Computed values

Crystal & Space group & Theory & Remark & Formation energy from the elements [eV/atom] & measured \\
\hline
CsTlRuCl$_6$ & F$\bar{4}$3m & r2SCAN meta-GGA & - & -1.25 & - \\
MgCdHg2Se4 & P4mm & r2SCAN meta-GGA & - & -0.55 & - \\
Ga$_2$Al$_5$P$_4$As$_3$ & R3m & PET-MAD-S 1.6 (machine-learned potential) & - & -0.62 & - \\
Sc4PtAg2Ga & R-3m & TM & doubtful: it includes the strain energy of another functional's geometry & -0.59 & - \\
Mg$_3$La$_4$Ge & P4/mmm & r2SCAN meta-GGA & - & -0.32 & - \\
Zn3S2Se & P-4m2 & SCAN & doubtful: it includes the strain energy of another functional's geometry & -0.91 & - \\
HgMgSeTe & Pmn2$_1$ & PET-OMat-S (machine-learned potential) & - & -0.64 & - \\
Sc2Co3Si & P63/mmc & DFT-LDA & doubtful: it includes the strain energy of another functional's geometry & -0.71 & - \\
MgLi$_2$SiS$_4$ & Ama2 & r2SCAN meta-GGA & doubtful: it includes the strain energy of another functional's geometry & -1.13 & - \\
BaSrZrTaO$_6$ & P4$_2$/mmc & SevenNet-0 (machine-learned potential) & - & -3.07 & - \\
Eu2GeN2O2 & P-3m1 & DFT (PBEsol) & - & -1.45 & - \\
MgCd$_2$Zn$_2$O$_5$ & C222 & TPSS & doubtful: it includes the strain energy of another functional's geometry & -1.48 & - \\
SnSiAs$_2$ & I$\bar{4}$2d & MS1 & - & 0.15 & - \\
ZrPd$_2$Cu & I4/mmm & SevenNet-0 (machine-learned potential) & - & -0.59 & - \\
Ba$_4$Ga$_3$Si & Pmm2 & MS-B86bl & doubtful: it includes the strain energy of another functional's geometry & -0.38 & - \\
ZnWO4 & I41/a & WC & doubtful: it includes the strain energy of another functional's geometry & -1.92 & ZnWO4 (P2/c): formation enthalpy -1231 kJ/mol, or -2.126 eV/atom (298 K, Kubaschewski's thermochemical tables) \\
Y$_4$PAsSb$_2$ & P2/m & DFT (PBEsol) & - & -1.39 & - \\
Sc$_3$RhGaAl$_2$SnGe & Ima2 & r2SCAN meta-GGA & - & -0.83 & - \\
PbSnCdSe$_3$ & P2$_1$/m & optB86b-vdW & doubtful: it includes the strain energy of another functional's geometry & -0.44 & - \\
Li2PbO3 & Cmc21 & PBEsol+D3(BJ) & doubtful: it includes the strain energy of another functional's geometry & -1.47 & - \\
In2PSb & P3m1 & PET-MAD-S 1.6 (machine-learned potential) & - & -0.24 & - \\
BiTl$_2$FeO$_6$ & R3 & DFT (PBEsol) & not the ground state & -0.90 & - \\
Hf3SSe3Te2 & Cm & r²SCAN+D3(BJ) & - & -1.42 & - \\
AuSnBi & Cm & RPA@r²SCAN & doubtful: it includes the strain energy of another functional's geometry & 0.01 & - \\